DFT results

At the r2SCAN+D3(BJ) level, trigonal In2AlP2Sb (space group #156) (using the In2AlAs2Sb cell parameters) (remark: doubtful) shows a mean density of states in a window of roughly ±0.2 eV centred on EF of 0.024 states/eV per atom.
According to GGA-PBEsol, CsRbCa2Cl6 (space group P4/mmm) has a ρ_calc of 2.791 g/cm³, a mean nearest-neighbor separation of 2.886 Å, a unit-cell parameter a of 5.338 Å, a c of 10.68 Å and a mean distance d_avg of the 6 nearest atoms from the Ca site of 2.669 Å.
As measured, TiO2 (P42/mnm) has a volume of 10.39 Å³/atom (300 K, diffraction). According to PET-MAD-S 1.6 (machine-learned potential), rutile TiO2 has an average volume per atom of 10.4 Å³ per atom.
According to GGA-PBE, rhombohedral RhCo (space group #166) (+2% strain applied along the [1-100] axis) has a net spin moment of 1.10 μB/atom.
At the MACE-MPA-0 (machine-learned potential) level, trigonal YLuAl2O6 (space group #164) (remark: without LO-TO splitting) shows a highest Γ-point phonon frequency of 824 1/cm.
According to optB88-vdW, WS3 (space group P6/mmm) has an enthalpy of formation of -0.24 eV/atom.
According to AM05, B2 CuPd (space group Pm-3m) (remark: doubtful) has a mean density of states in a window of roughly ±0.2 eV centred on EF of 0.653 states/eV per atom.
According to PET-OMAD-S+D3(BJ) (machine-learned potential), As3InS3Se3 (space group R3m) (remark: without LO-TO splitting) has a highest Γ-point phonon frequency of 301 1/cm.
At the r2SCAN meta-GGA level, monoclinic Co3PdGeSi3 (space group #6) (remark: doubtful: it includes the strain energy of another functional's geometry) shows an enthalpy of formation of -0.36 eV/atom.
According to r2SCAN meta-GGA, monoclinic PdNi3Ge2Si2 (space group #6) has an enthalpy of formation of -0.37 eV/atom.
According to MACE-MPA-0 (machine-learned potential), trigonal Al6NP2As3 (space group #156) has a lowest zone-center optical phonon frequency (negative if imaginary) of 50.13 1/cm.
At the r2SCAN meta-GGA level, In2GaAlSe6 (space group R3) (+2% uniaxial strain along [0001]) shows a strain energy Es of 2.830 meV atom⁻¹ and a σ (uniaxial, tension positive) of 1.945 GPa.
At the B3LYP level, hexagonal Ba4OBr6 (space group #186) (-2.25% strain applied along the [0001] axis) shows a theoretical smallest direct gap of 5.953 eV.
According to SevenNet-0 (machine-learned potential), tetragonal LaPd2Ge2 (space group #139) has an average volume per atom of 19.9 Å³ per atom.
At the r2SCAN meta-GGA level, a freestanding sheet of Sb2SeTe2 (uniaxial strain of -1.5% parallel to the shortest primitive vector) shows a theoretical band gap of 0.93 eV.
At the GGA-PBEsol level, trigonal In2AlSbAs2 (space group #156) (ε_biax = +1.6% in the (0001) plane, all other strains zero) (remark: without LO-TO splitting) shows a highest Γ-point phonon frequency of 333 1/cm.
At the LAK level, orthorhombic Hf2SiNb2N5 (space group #71) (remark: doubtful: it includes the strain energy of another functional's geometry) shows an enthalpy of formation of -0.99 eV/atom.
According to optB88-vdW, A15 Nb3Pt (biaxially strained by +2% in the (001) plane) has a mean density of states in a window of roughly ±0.2 eV centred on EF of 1.278 states/eV per atom.
According to PET-OMat-S (machine-learned potential), tetragonal TlInClBr (space group #99) has an average volume per atom of 31.6 Å³ per atom.
According to PBE+D3(BJ), hexagonal ReSSe (space group #187) has an enthalpy of formation of -0.23 eV/atom.
According to GGA-PBE, tetragonal ScInN2 (space group #123) has a Voigt–Reuss–Hill shear modulus of 111.5 GPa, a Hill-averaged Young's modulus of 276.5 GPa, an elastic constant C11 of 354.2 GPa, an elastic constant C12 of 66.87 GPa and an elastic constant C13 of 120.1 GPa.
According to revTPSS, TaTiCN (space group R3m) has a theoretical band gap of 0.00 eV.
At the PBE0 level, orthorhombic BaSrHf2O6 (space group #38) shows a theoretical band gap of 6.01 eV.
According to PBE+rVV10L, CsCl-type SiRu (space group #221) has a mean density of states in a window of roughly ±0.2 eV centred on EF of 0.148 states/eV per atom.
According to HSE06@PBE, trigonal ZrSnS2Se2 (space group #156) has a theoretical band gap of 1.32 eV.
When Cu (Fm-3m) is measured, the C44 is 75.3 GPa (fcc, single crystal, 298 K), the Poisson's ratio is 0.34 (polycrystal, 295 K), the longitudinal speed of sound is 4660 m/s (ultrasonic), the transverse speed of sound is 2.326 km/s (fcc, resonant ultrasound spectroscopy) and the Debye temperature is 343 K (low-temperature value). At the PBE+rVV10L level, Cu shows an elastic constant C44 of 83.70 GPa, a νH of 0.338, a polycrystalline P-wave velocity of 4.946 km/s, an aggregate shear-wave velocity VS of 2.445 km/s and a Debye characteristic temperature from elastic data of 358.8 K.
According to GGA-PBE, rhombohedral MgZnO2 (space group #160) (biaxially strained by +1.5% in the (0001) plane) has a strain energy Es of 4.064 meV atom⁻¹ and a mean in-plane stress σ∥ (positive = tensile) of 3.576 GPa.
According to GGA-PBEsol, tetragonal MnFePt3Ni3 (space group #115) (remark: doubtful) has a net spin moment of 1.21 μB/atom.
At the r2SCAN+D3(BJ) level, tetragonal Cu5FBr4 (space group #139) (remark: doubtful) shows a mean density of states in a window of roughly ±0.2 eV centred on EF of 0.038 states/eV per atom.
At the PBE0@PBE level, In3GaTe2S2 (space group P3m1) (+0.75% biaxial strain in the (0001) plane) shows a theoretical smallest direct gap of 1.488 eV.
At the GGA-PBEsol level, tetragonal Pb2GaVO6 (space group #123) (under 8 GPa pressure) shows an average volume per atom of 11.4 Å³ per atom.
At the GFN1-xTB (tight binding) level, InGa2Al2P5 (space group Cm) (remark: without LO-TO splitting) shows a highest Γ-point phonon frequency of 400 1/cm.